| formula | space group | case | method | remark | result | measured |
|---|---|---|---|---|---|---|
| ordered CaSe0.25Te0.75 | Cmmm, no. 65 | - | PBEsol | - | static k value 12.9 | - |
| NbVMo2 | F-43m | - | PBEsol | doubtful: two programs disagree under PBEsol | λe-ph 0.297 | - |
| W2Ru3Al | P4/mmm, no. 123 | - | HSE06 | - | electronic DOS in a window of about ±0.2 eV centered on the Fermi energy 0.633 states/eV per atom; modulus of rigidity (Hill average) 124.6 GPa; VRH Young's modulus 327.7 GPa; elastic tensor component C11 436.8 GPa; elastic tensor component C12 215.9 GPa; elastic tensor component C13 237.2 GPa | - |
| PdPt2Bi2 | R-3m, no. 166 | - | HSE06 | - | elastic tensor component C33 172.2 GPa; elastic tensor component C44 39.85 GPa; Poisson's ratio (Voigt–Reuss–Hill average) 0.400; polycrystalline longitudinal sound velocity 3.260 km/s; shear sound speed (polycrystalline) 1.333 km/s; Debye temperature (elastic) 162.4 K | - |
| cubic titanium trialuminide | - | +1.5% shear, axes [110] and [001] | HSEsol | - | computed band gap 0.00 eV | unstrained TiAl3 (phase not stated): band gap = 0 eV (metallic, no gap) |
| CaSnO3 (calcium metastannate) | Cmcm, no. 63 | +1% [100] uniaxial strain | GW (G0W0@PBEsol) | - | computed band gap 4.12 eV | unstrained CaSnO3 (Pnma): band gap = 4.4 eV (powder, diffuse reflectance) |
| antiperovskite Sc3InN | Pm-3m | - | AM05 | - | ΔHf -1.28 eV per atom | - |
| Ga3BP4 | P-4m2 | - | PBEsol | - | elastic tensor component C13 67.21 GPa; elastic tensor component C33 174.0 GPa; elastic tensor component C44 77.54 GPa; Poisson's ratio (Voigt–Reuss–Hill average) 0.236; empirically predicted hardness HV 9.580 GPa; polycrystalline longitudinal sound velocity 6.750 km/s | - |
| Sc2ZnAl3 | R-3m, no. 166 | - | LDA | - | computed band gap 0.00 eV | - |
| Ta2Ni3Rh | R-3m, no. 166 | - | vdW-DF-C09 | - | atomic volume 13.2 Å3/atom | - |
| Rb2LuInI6 | Fm-3m, no. 225 | - | LDA | - | mean electronic dielectric constant ε∞ 4.195; long-wavelength index of refraction (isotropic average) 2.048; birefringence Δn (ne − no) 0.000 | - |
| WIr5 | Cmmm, no. 65 | - | r²SCAN+SOC | - | ΔHf -0.22 eV per atom | - |